Computed values

[DFT-PBE] RuTiLa₂O₆ (P4/mmm): electronic DOS in a window of about ±0.2 eV centered on the Fermi energy = 0.282 states/eV per atom
[DFT-r2SCAN] ordered Sn₀.₂₅Si₀.₂₅Ge₀.₅ (R3m), ε_biax = -2% in the (0001) plane: electronic DOS in a window of about ±0.2 eV centered on the Fermi energy = 0.056 states/eV per atom
[DFT-PBE] SiPbN2F2 (Cmmm) (remark: doubtful): electronic DOS in a window of about ±0.2 eV centered on the Fermi energy = 0.754 states/eV per atom
[DFT-PBE] Ti₂Ge (R3̄m): electronic DOS in a window of about ±0.2 eV centered on the Fermi energy = 0.605 states/eV per atom, ⟨v_F⟩ = 1.920 10⁵ m/s
[DFT (LDA)] Cu6AlGa (Pmm2): electronic DOS in a window of about ±0.2 eV centered on the Fermi energy = 0.314 states/eV per atom
[DFT-PBEsol] manganese aluminum boride MAB phase (Cmmm): electronic DOS in a window of about ±0.2 eV centered on the Fermi energy = 0.545 states/eV per atom, spin polarization around the Fermi energy = 19.16 %, highest spin magnetic moment among all atomic sites = 0.356 μ_B [experiment: ordered moment = 0.71 μB (for Mn, 1.6 K, neutron powder diffraction)]
[DFT (LDA)] Ag3Au3Sn2 (Pm): electronic DOS in a window of about ±0.2 eV centered on the Fermi energy = 0.273 states/eV per atom
[DFT-PBEsol] siderite (ferrous carbonate), in the unit cell of MgCO₃: electronic DOS in a window of about ±0.2 eV centered on the Fermi energy = 0.918 states/eV per atom, spin polarization around the Fermi energy = -100 %, highest spin magnetic moment among all atomic sites = 3.385 μ_B [experiment: unstrained FeCO3 (calcite type, R-3c): ordered moment = 5 μB (for Fe, neutron diffraction)]